{"compound": "corundum-type In2O3", "system": "(0001) surface plane, d_slab = 9.8 Å", "method": "PBE0@PBE", "electron affinity [eV]": 4.6, "experimental value": "In2O3 (Ia-3): electron affinity = 4.5 eV"}
{"compound": "TaW2C3", "space_group": "P-6m2", "system": "neutral C vacancy (next to 6 W), 24-atom cell, from the pure elements", "method": "revTPSS", "remark": "doubtful: it includes the strain energy of another functional's geometry", "defect formation energy [eV]": 2.5}
{"compound": "InTe", "space_group": "P63/mmc, No. 194", "system": "2D slab, layer count 2", "method": "r²SCAN+rVV10", "ionisation energy [eV]": 5.3}
{"compound": "Ge", "space_group": "P63/mmc, No. 194", "system": "(0001) surface plane, d_slab = 5.0 Å", "method": "revPBE", "work function φ [eV]": 4.1, "experimental value": "Ge (Fd-3m): work function = 4.62 eV (photoelectric threshold)"}
{"compound": "Co2NiAl3", "space_group": "P-3m1, No. 164", "system": "neutral cobalt-on-aluminum antisite defect (next to 6 Co and 2 Ni), simulation box of 36 atoms", "method": "DFT (PBE)", "DOS within ~0.4 eV of EF [states/eV per atom]": 0.605, "spin polarization around the Fermi energy [%]": -6.99, "maximum spin magnetic moment on a single atom [μ_B]": 1.607}
{"compound": "rutile-type SiO2", "method": "mBJ", "computed largest energy gap near the Fermi level [eV]": 6.486, "computed energy separation between the highest filled and lowest empty states [eV]": 6.486, "experimental value": "optical gap = 8.75 eV (single crystal, 290 K, optical absorption threshold)"}
{"compound": "tetragonal SrTiO3", "space_group": "I4/mcm, No. 140", "system": "(100) surface plane, d_slab = 11.0 Å", "method": "DFT (PBE)", "electron affinity [eV]": 3.7, "experimental value": "SrTiO3 (perovskite, Pm-3m): electron affinity = 4.1 eV (single crystal)"}
{"compound": "Li3InGa", "space_group": "R3m, No. 160", "method": "DFT (PBEsol)", "remark": "without LO-TO splitting", "highest Γ-point phonon frequency [1/cm]": 373}
{"compound": "CaZrAl2Pb2", "space_group": "I4mm", "system": "(100) surface, 4.3 Å film", "method": "DFT (PBEsol)", "remark": "doubtful", "DOS within ~0.2 eV of EF [states/eV per atom]": 0.705}
{"compound": "TaMoN", "space_group": "P4/nmm, No. 129", "system": "carbon at the nitrogen position, 1 out of 8", "method": "LAK", "remark": "doubtful: it includes the strain energy of another functional's geometry", "energy of substitution [eV]": 1.0}
{"compound": "Fe", "space_group": "Fm-3m, No. 225", "system": "(111) surface plane, d_slab = 3.9 Å", "method": "DFT (PBEsol)", "remark": "doubtful", "⟨dNN⟩ [angstrom]": 2.273, "geometric slab thickness excluding atomic radii [angstrom]": 1.799, "closest atom–atom distance [angstrom]": 2.273}
{"compound": "CoPdGe2", "space_group": "Pmn21, No. 31", "system": "(100) surface plane, d_slab = 10.2 Å", "method": "revPBE", "work function φ [eV]": 4.4}
{"compound": "ZrTiVN3", "space_group": "P3m1", "method": "PET-OMat-S (machine-learned potential)", "elastic stiffness constant C44 [GPa]": 165.4, "VRH Poisson's ratio": 0.279}
{"compound": "ordered Hf0.2Ti0.8N", "space_group": "Immm, No. 71", "system": "(001) surface plane, d_slab = 15.3 Å", "method": "SevenNet-0 (machine-learned potential)", "γ_surf [J m⁻²]": 2.5}
{"compound": "CsCl", "space_group": "Pm-3m, No. 221", "method": "PET-OMat-S+D3(BJ) (machine-learned potential)", "volume [A^3/atom]": 35, "experimental value": "volume = 35.04 Å³/atom (diffraction)"}
{"compound": "Pb2SSe", "space_group": "R-3m", "system": "(11-20) surface, 8.6 Å film", "method": "PET-OMat-S (machine-learned potential)", "γ_surf [J m⁻²]": 0.2}
{"compound": "β-Si3N4", "system": "(0001) surface plane, d_slab = 7.3 Å", "method": "DFT (PBEsol)", "computed E_gap [eV]": 1.9, "experimental value": "bulk Si3N4 (amorphous): band gap = 5.0 eV (approximate value)"}
{"compound": "NbWGe2Si2", "system": "(100) film, about 12 Å thick (on the ordered crystal's own axes)", "method": "rev-vdW-DF2", "DOS within ~0.2 eV of EF [states/eV per atom]": 0.532}
{"compound": "IrNi3Ge2Si2", "space_group": "Pm, No. 6", "method": "DFT (PBEsol)", "DOS within ~0.4 eV of EF [states/eV per atom]": 0.304}
{"compound": "WMoSe4", "space_group": "Pmma", "system": "neutral Se vacancy (next to 1 Mo and 2 W), 24-atom cell, from the pure elements", "method": "r²SCAN+rVV10", "remark": "doubtful: it includes the strain energy of another functional's geometry", "defect formation energy [eV]": 3.6}
{"compound": "Sb4S3Te3", "space_group": "Cm", "method": "PBE+D3(BJ)", "cell parameter a [angstrom]": 19.72, "b-axis lattice constant [angstrom]": 4.085, "lattice constant c [angstrom]": 6.964, "crystallographic density Dx [g/cc]": 5.801, "⟨dNN⟩ [angstrom]": 2.760, "conventional unit cell angle β [degrees]": 99.64}
{"compound": "LiInTe2", "space_group": "P3m1, No. 156", "system": "(11-20) surface plane, d_slab = 9.0 Å", "method": "PBE+D3(BJ)", "remark": "doubtful: it includes the strain energy of another functional's geometry", "γ_surf [J m⁻²]": 0.3}
{"compound": "In2GaS4", "space_group": "P3m1, No. 156", "system": "2D slab, layer count 2", "method": "PBEsol+D3(BJ)", "computed E_gap [eV]": 0.0}
{"compound": "MoSSe", "space_group": "P-3m1", "system": "sheet, 5 layers", "method": "PBE+D3(BJ)", "remark": "doubtful", "ionisation energy [eV]": 4.6}
{"compound": "In6AlGaP8", "space_group": "P1, No. 1", "method": "WC", "remark": "doubtful: it includes the strain energy of another functional's geometry", "mixing enthalpy with respect to Cm In3GaP4 and Cm In3AlP4 [meV atom⁻¹]": 0.260}
{"compound": "Cd2TiSnO6", "space_group": "R3, No. 146", "method": "DFT (PBEsol)", "crystallographic density Dx [g/cc]": 6.506, "⟨dNN⟩ [angstrom]": 2.025, "cell parameter a [angstrom]": 5.380, "lattice constant c [angstrom]": 14.88, "average distance from Sn to its 6 nearest neighbors [angstrom]": 2.084, "average distance from Ti to its 6 nearest neighbors [angstrom]": 1.989}
{"compound": "Sc2GaAl3N6", "space_group": "C2/m, No. 12", "system": "(100) surface plane, d_slab = 9.1 Å", "method": "DFT (PBE)", "electron affinity [eV]": 3.0}
{"compound": "2H-PbI2", "space_group": "P-3m1", "system": "sheet, 2 layers", "method": "r²SCAN+D3(BJ)", "cleavage energy [J m⁻²]": 0.2}
{"compound": "TaSbO4F2", "space_group": "I-42m, No. 121", "method": "DFT-LDA", "electron band mass [m0]": 0.43}
{"compound": "PbCd4Se5", "space_group": "Imm2, No. 44", "system": "(100) surface plane, d_slab = 8.9 Å", "method": "DFT (PBE)", "⟨dNN⟩ [angstrom]": 2.673, "geometric slab thickness excluding atomic radii [angstrom]": 7.099, "closest atom–atom distance [angstrom]": 2.629}
{"compound": "Sr2TiMnO6", "space_group": "P4/mmm", "method": "rSCAN", "remark": "doubtful: it includes the strain energy of another functional's geometry", "formation energy from the elements [eV per atom]": -3.1}
{"compound": "ScAlO3", "space_group": "R3c, No. 161", "method": "SevenNet-0 (machine-learned potential)", "lowest q = 0 optical phonon frequency ν_opt (minus sign if imaginary) [1/cm]": 227.4}